Simulation summary

At the PBEsol level, Au2CaP2Sr (P-3m1, trigonal) (remark: without LO-TO splitting) shows a highest-frequency Γ mode without LO–TO splitting of 243 cm^-1.
At the rVV10 level, Se4TiZr (P2/m, monoclinic) (-1.5% biaxial strain in the (100) plane) shows a maximum first-shell bond length around zirconium of 2.693 Å and an out-of-plane strain normal to (100) of 1.123 %.
According to RPA@r2SCAN, BrF6Rb (R-3m, rhombohedral) has a heat of formation of -1.40 eV/atom.
According to HSE06, Ca6O8Sn (Fm-3m, cubic) (at 4.5 GPa) has a calculated Eg^dir of 5.081 eV.
At the r2SCAN level, Pt3V (Pm-3m, cubic) (+1.5% uniaxial strain along [001]) shows a calculated density of 17.75 g/cm³, a mean nearest-neighbour distance of 2.743 Å, a shortest V nearest-neighbour distance of 2.743 Å, a maximum first-shell bond length around vanadium of 2.770 Å and a strain averaged over the two transverse directions of -0.494 %.
According to HSE06, Mg3O4Zn (P-43m, cubic) (at 4 GPa) has a calculated bandgap of 4.48 eV.
According to PBEsol, CdPb4S5 (R-3m, rhombohedral) has a heat of formation of -0.55 eV/atom.
At the r2SCAN level, BaIn2Sr (P4/mmm, tetragonal) shows an average DOS within approximately ±0.2 eV of the Fermi level of 0.495 states/eV per atom, a mean Fermi velocity ⟨vF⟩ of 6.600 10⁵ m/s, a direction-averaged Drude plasma frequency of 4.467 eV, a ħω_p,ab of 5.041 eV, a ħω_p,c of 3.007 eV and a ρ0λ averaged over transport directions of 19.20 10⁻¹⁶ Ω m².
At the HSE06 level, Al2BGaN4 (I-42m, tetragonal) (-2% biaxial strain in the (001) plane) shows a calculated bandgap of 4.51 eV.
At the LDA level, Cd3HgSe6Zn2 (Cm, monoclinic) shows a calculated bandgap of 0.23 eV.
According to SG4, Ir4La2Nb3Ta (C222, orthorhombic) has an average DOS within approximately ±0.2 eV of the Fermi level of 0.647 states/eV per atom.
According to AM05, rock-salt SrO (Fm-3m) has a V/N of 16.9 Å³ per atom. In the lab, it shows a volume of 17.19 Å³/atom (298 K, diffraction).